First-principles data

## ordered Ge₁.₅Si₁.₅N₄ in R3, #146, neutral missing germanium atom (V_Ge), 28-atom cell
GGA-PBEsol results
mean outward relaxation of the nearest neighbours around the defect: 0.000 Å
maximum change in position of a host atom: 0.121 Å

## ordered MgI₁.₂₅Br₀.₇₅ in Cm, #8, two-dimensional crystal, 2 layers
r2SCAN+D3(BJ) results
average nearest-neighbor distance ⟨d_NN⟩: 2.780 Å
thickness excluding van der Waals radii: 10.24 Å
average interlayer spacing: 6.784 Å

## SbTaSe4 in Cm, sheet, 1 layer
LDA results
remark: doubtful: it includes the strain energy of another functional's geometry
E_form: -0.32 eV per atom

## HfSi (hafnium monosilicide) in P6₃/mmc, #194
PET-OMat-S (machine-learned potential) results
mean atomic volume: 20.1 A^3/atom
expt.: HfSi (Pnma): volume 16.97 Å³/atom (diffraction)

## Hf₂ZrS₆ in C2/m, #12, two-dimensional crystal, 1 layer
HSE06@PBE results
calculated lowest direct bandgap: 2.260 eV

## ordered In₀.₄Al₀.₆As in Cm, #8, substitutional selenium on the arsenic site (Se_As) (site 2 of 3), 1 in 15
rev-vdW-DF2 results
remark: doubtful
energy of substitution: 0.24 eV

## hexagonal molybdenum ditelluride, substitutional antimony on the tellurium site (Sb_Te), 6.25% Sb
rev-vdW-DF2 results
calculated widest gap in the density of states around E_F: 0.313 eV
calculated energy gap between occupied and unoccupied states: 0.000 eV
expt.: undoped MoTe2 (P63/mmc): band gap 1.0 eV (single crystal, resistivity versus temperature)

## zincblende TlBi
r²SCAN results
mean atomic volume: 41.1 A^3/atom